Computed values

When B3AlP3As [Pmm2, No. 25] is calculated with DFT-HSE06, the calculated minimum vertical band gap is 0.816 eV.
When Sn2PbSrO6 [I-42m, No. 121] (+3% biaxial strain in (100), no Poisson relaxation) is calculated with DFT-PBEsol, the hole effective mass m_h* harmonically averaged over directions is 1.366 m_0, the median optical transition energy is 6.018 eV, the strain energy E_s is 24.34 meV/atom and the mean in-plane stress (negative in compression) is 9.351 GPa.
We ran DFT-r2SCAN on Ni4GeSi3 [P4mm, No. 99] and found that its atomic volume is 12 Å3/atom.
We ran MS-B86bl on LaRuGa3 [I4mm] and found that its calculated VBM–CBM gap is 0.0 eV.
We ran DFT-r2SCAN on Hg2CdMgSe4 [P-1, No. 2] (biaxial ε_∥ = -1.2%, (010) plane) and found that its hole effective mass m_h* harmonically averaged over directions is 0.696 m_0, its strain energy E_s is 1.159 meV/atom and its mean in-plane stress (negative in compression) is -0.513 GPa.
We ran r2SCAN+D3(BJ) on AgC2S2O6F6 [P-1, No. 2] and found that its atomic volume is 13 Å3/atom. In the lab, AgC2S2O6F6 (P-1) shows a volume of 13.86 Å³/atom (293 K, diffraction).
When Pt5Cu [P-62m] is calculated with DFT-PBEsol, the min. optical phonon freq. at Γ (imag. as negative) is 55.54 cm^-1.
When FeSc3O6 [Cmc21, No. 36] (opposite spins on successive (001) layers) is calculated with Hartree-Fock, the calculated VBM–CBM gap is 14.3 eV.
We ran DFT-PBEsol on Fe2Pd3Pt2Ni [Amm2] (-1.5% uniaxial strain along [010]) and found that its maximum distance from Fe to its first-shell neighbors is 2.773 angstrom and its ⟨ε_⊥⟩ is 0.483 %.
When C10H5ClO3 [P-1, No. 2] (under an applied pressure of 4 GPa) is calculated with r2SCAN+D3(BJ)-ATM, the effective mass of electrons is 2.92 m_0.
We ran HSE06+D3 on CH6BF4N3 [R3m] (at 1 GPa) and found that its effective mass of electrons is 2.05 m_0.
We ran LAK on CeN [Fm-3m] (-1% biaxial strain in the (111) plane) and found that its density of states within about 0.2 eV of the Fermi energy is 1.186 states/eV per atom, its mean Fermi speed is 2.197 10⁵ m/s, its strain energy E_s is 2.968 meV/atom and its mean in-plane stress (negative in compression) is -2.797 GPa.
When TiMg2S4 [P-3m1, No. 164] is calculated with MACE-MPA-0 (machine-learned potential), the min. optical phonon freq. at Γ (imag. as negative) is 77.01 cm^-1.
We ran DFT-HSE06 on Sr2Te3 [P-1] (on the lattice of Sr2Se3) and found that its mean NN distance is 2.948 angstrom and its d_avg (Te site to first-shell neighbours) is 2.890 angstrom.
We ran DFT-r2SCAN on Pb2CuBa [Cmcm, No. 63] and found that its min. optical phonon freq. at Γ (imag. as negative) is 26.22 cm^-1.
We ran DFT-PBEsol on TlTi3Zr3Hf [P3m1, No. 156] and found that its atomic volume is 20 Å3/atom.